Computed values

Within DFT-r2SCAN, Nb3AsP2 [Cc, #9] is found to have an E − E(C2 ordering) of 1.234 meV atom⁻¹. Within vdW-DF-cx, CuTlF4 [R-3m, #166] is found to have a total magnetic moment per atom of 0.07 μB/atom. Within LAK, Sr2MnPtO6 [P4/mmm] (remark: doubtful: it includes the strain energy of another functional's geometry) is found to have a formation energy from the elements of -2.11 eV/atom. Within DFT-PBE, Hf4ZrCN4 [R3m, #160] (+2% biaxial strain in the (0001) plane) is found to have a unit-cell edge length a of 3.299 Å, a lattice parameter c of 38.99 Å, a density of 11.84 g cm⁻³, a mean NN distance of 2.293 Å, a shortest N–neighbor distance in the first coordination shell of 2.270 Å and a largest N–ligand distance in the first coordination shell of 2.342 Å. Within GW (G0W0@PBEsol), double perovskite Ba2ScNbO6 is found to have a calculated energy gap of 4.28 eV. Within WC, YAgSTe [Pmm2] is found to have a formation energy from the elements of -1.07 eV/atom. Within DFT-PBE, LiLaPbP2 [Pmmm] (-2.25% biaxial strain in the (001) plane) is found to have a largest Pb–ligand distance in the first coordination shell of 2.958 Å and an ε_⊥ (normal to the (001) plane) of 1.224 %. Li2SbBiO6 [R3, #146] was studied in PET-OMAD-S+D3(BJ) (machine-learned potential) (remark: without LO-TO splitting), where its highest Γ-point phonon frequency equals 611 cm-1. Within DFT-HSE06, Li3CaMnAs3 [R-3, #148] is found to have a calculated lowest direct band-gap energy E_dir of 0.505 eV and a largest on-site spin moment of 3.502 μ_B. TaRu3 [P6_3/mmc, #194] was studied in DFT-PBE, where its formation energy from the elements equals -0.17 eV/atom. In4O3 [P21/m] was studied in PBE+D3(BJ), where its formation energy from the elements equals -1.02 eV/atom. rock-salt carborundum [Fm-3m, #225] was studied in DFT-r2SCAN, where its density of electronic states g(E) within roughly 0.2 eV on either side of the Fermi level equals 0.098 states/eV per atom and its energy difference ΔE with respect to the P63mc phase equals 834.2 meV atom⁻¹. Ta2MoVC4 [C2/m] (+1% biaxial strain in the (001) plane) was studied in DFT-PBE, where its density of electronic states g(E) within roughly 0.2 eV on either side of the Fermi level equals 0.392 states/eV per atom, its strain energy equals 4.339 meV atom⁻¹ and its average in-plane stress (tensile positive) equals 6.427 GPa. Within optB88-vdW, CoFe [Amm2, #38] is found to have a formation energy from the elements of 0.01 eV/atom. WMoTe4 [P-6m2, #187] (+1% biaxial strain in the (0001) plane) was studied in SCAN, where its calculated lowest direct band-gap energy E_dir equals 0.922 eV. Within DFT (LDA), RuCu [Pm-3m, #221] (on the lattice of RuAl) (remark: doubtful) is found to have a bulk modulus B_0 of 191 GPa. Pb6SSe2Te3 [C2] was studied in DFT-PBE, where its volume equals 32.3 Å³ per atom. Experiment gives NaFeO2 (P41212) a = 5.631, c = 7.377 Å (γ, 1373 K, neutron powder diffraction). Within PBE+U, γ-sodium ferrite is found to have a unit-cell edge length a of 5.674 Å and a lattice parameter c of 7.207 Å. NiAs3O9 [Cc] was studied in DFT-r2SCAN, where its largest on-site spin moment equals 1.060 μ_B. Within DFT-r2SCAN, SnSi7 [Pm, #6] (+1.5% biaxial strain in the (100) plane) is found to have a lowest ω_opt(Γ) (< 0 if imaginary) of 63.16 cm-1. Within WC, NbAl2 [Fm-3m] is found to have a calculated energy gap of 0.00 eV. A nanosheet of HfSSe was studied in rSCAN (remark: doubtful), where its CBM depth below vacuum equals 5.02 eV. Within DFT (LDA), InY2AlN4 [P3m1, #156] is found to have a calculated energy gap of 1.23 eV. Zr3Co3GeSi2 [P-62m] was studied in SevenNet-0 (machine-learned potential), where its Hill-averaged shear modulus G_H equals 54.01 GPa, its VRH Young's modulus equals 145.2 GPa, its C11 equals 215.8 GPa, its C12 equals 118.1 GPa, its C13 equals 132.8 GPa and its C33 equals 201.9 GPa. When unstrained Si3N4 (P63/m) is measured, the highest zone-centre phonon is 1047 cm⁻¹ (Raman). Within DFT-PBE, β-trisilicon tetranitride (-1% uniaxial strain along [1-100]) (remark: without LO-TO splitting) is found to have a highest Γ-point phonon frequency of 1032 cm-1. SnSi2O6 [C2, #5] (-1.6% biaxial strain in the (001) plane) was studied in DFT-PBEsol (remark: doubtful), where its reciprocal of the direction-averaged inverse hole effective mass equals 3.133 m0. In the lab, unstrained SnO2 (P42/mnm) shows an electron mass of 0.3 m_e (density-of-states). cassiterite (tin(IV) oxide) (+1% biaxial strain in the (001) plane) was studied in DFT-PBEsol, where its conduction-band effective mass equals 0.16 m0. Within DFT (LDA), a nanosheet of AsSb3Se3Te3 (remark: doubtful) is found to have a CBM depth below vacuum of 4.88 eV. Within DFT-PBE, Cu3In2AlO6 [C2/m, #12] (at 6 GPa) (remark: doubtful) is found to have a reciprocal of the direction-averaged inverse hole effective mass of 3.476 m0. Fe2Co3PtNi6 [Pm, #6] (-2% biaxial strain in the (010) plane) was studied in DFT-PBEsol (remark: doubtful), where its strain energy equals 7.891 meV atom⁻¹. Within PBE+D3(BJ), InGa2AlO6 [Cm, #8] is found to have a calculated energy gap of 1.68 eV. Within DFT-PBE, a sheet of ZrMoS4 is found to have a density of electronic states g(E) within roughly 0.2 eV on either side of the Fermi level of 0.600 states/eV per atom.